{"formula": "Ge2 S1 Sn1 Te2", "sg": "P3m1, trigonal", "case": "at 4 GPa", "xc": "HSE06", "calculated minimum direct band gap [eV]": 0.532}
{"formula": "Bi1 F6 Ga1", "sg": "R-3, rhombohedral", "xc": "PBE0+SOC", "calculated minimum direct band gap [eV]": 6.716}
{"formula": "orthorhombic tridymite (silicon dioxide)", "sg": "C2221, orthorhombic", "case": "-1% biaxial strain in the (100) plane", "xc": "HSE06", "calculated minimum direct band gap [eV]": 7.476, "strain energy per atom [meV per atom]": 0.892, "mean in-plane stress σ_∥ (positive = tensile) [GPa]": -0.939, "expt.": "unstrained SiO2 (P42/mnm): optical gap = 8.75 eV (single crystal, 290 K, optical absorption threshold)"}
{"formula": "tetragonal zirconium oxide", "xc": "RS-DDH", "calculated minimum direct band gap [eV]": 6.100, "expt.": "ZrO2 (tetragonal, P42/nmc): smallest direct gap = 5.87 eV (film, nanostructure, 5 nm layers in Al2O3 nanolaminate, Al2O3 absorption subtracted, optical transmission and reflection)"}
{"formula": "ordered Mg1.5Zn0.5SiO4", "sg": "Cm, monoclinic", "case": "+1% uniaxial strain along [001]", "xc": "RS-DDH", "calculated minimum direct band gap [eV]": 6.986}
{"formula": "Hf1 Pt2 S2 Se4", "sg": "Cm, monoclinic", "xc": "HSE06+D3(BJ)", "calculated minimum direct band gap [eV]": 1.533}
{"formula": "Al2 N1 P1", "sg": "Cm, monoclinic", "case": "-3% uniaxial strain along [100], other dimensions held", "xc": "HSE06", "calculated minimum direct band gap [eV]": 1.019}
{"formula": "ordered In0.75Ga0.25P0.5Sb0.5", "sg": "C2, monoclinic", "case": "+1% biaxial strain in the (100) plane", "xc": "MN15", "calculated minimum direct band gap [eV]": 1.635}
{"formula": "ordered Si0.5Ge0.5", "sg": "R-3m, rhombohedral", "case": "+0.75% biaxial strain in the (0001) plane", "xc": "v2-sregTM", "calculated minimum direct band gap [eV]": 0.653}
{"formula": "Al3GaPAsSb2", "sg": "Amm2", "xc": "HSE06", "calculated minimum direct band gap [eV]": 1.007}
{"formula": "rhombohedral LaAlO3", "sg": "R-3c", "xc": "QSGW", "calculated minimum direct band gap [eV]": 6.425, "expt.": "band gap = 5.6 eV (single crystal, optical measurement)"}
{"formula": "Na2 O6 Te1 Ti1", "sg": "R3, rhombohedral", "case": "-0.8% biaxial strain in the (0001) plane", "xc": "M05", "calculated minimum direct band gap [eV]": 5.595}
{"formula": "ordered Rb0.6Li0.4I", "sg": "Immm, orthorhombic", "xc": "AK13", "calculated minimum direct band gap [eV]": 6.897}
{"formula": "S5 Se1 Zn6", "sg": "P31m, trigonal", "xc": "HSE12", "calculated minimum direct band gap [eV]": 3.631}
{"formula": "lead zirconium oxide", "sg": "Imma, orthorhombic", "xc": "HSE06", "calculated minimum direct band gap [eV]": 3.311}
{"formula": "ordered Sc0.25Ga0.5Al0.25N", "sg": "P-42m, tetragonal", "xc": "HSE06", "calculated minimum direct band gap [eV]": 4.138}
{"formula": "B2 N1 P1", "sg": "R3m, rhombohedral", "case": "+3% biaxial strain in the (10-10) plane", "xc": "GW (G0W0@HSE06)", "calculated minimum direct band gap [eV]": 2.220}
{"formula": "ordered Ge0.25Si0.75", "sg": "Cmcm, orthorhombic", "case": "-2.25% biaxial strain in the (001) plane", "xc": "HSE06", "calculated minimum direct band gap [eV]": 0.786}
{"formula": "BaAuP", "sg": "I41md", "xc": "PBEsol", "remark": "doubtful: the gap is so narrow that the bands may be crossed or inverted", "calculated minimum direct band gap [eV]": 0.042}
{"formula": "CdClI", "sg": "P3m1", "xc": "r2SCANh", "calculated minimum direct band gap [eV]": 3.123}
{"formula": "La3YS6", "sg": "P3m1", "case": "-0.5% biaxial strain in the (11-20) plane", "xc": "PBEsol", "calculated minimum direct band gap [eV]": 1.998}
{"formula": "ordered In0.25Al0.75N", "sg": "Pm, monoclinic", "case": "on the lattice of GaAl3N4", "xc": "HSE06", "calculated minimum direct band gap [eV]": 3.855}
{"formula": "ordered Sn0.25Ge0.75S", "sg": "P3m1, trigonal", "xc": "HSE06", "calculated minimum direct band gap [eV]": 1.661, "expt.": "Sn0.25Ge0.75S (Pnma): smallest direct gap = 1.43 eV (nanostructure, diffuse reflectance)"}
{"formula": "Rb4SSe", "sg": "P4/mmm", "case": "on the lattice of K4SSe", "xc": "evGW@r2SCAN", "calculated minimum direct band gap [eV]": 4.391}